Computed values

crystal	space group	experimental value	functional	calculated VBM–CBM gap [eV]
Ba2ZrSnO6	R-3	BaZr0.5Sn0.5O3 (alloy, Pm-3m): band gap = 4.2 eV (UV-vis diffuse reflectance at room temperature)	r2SCAN meta-GGA	4.79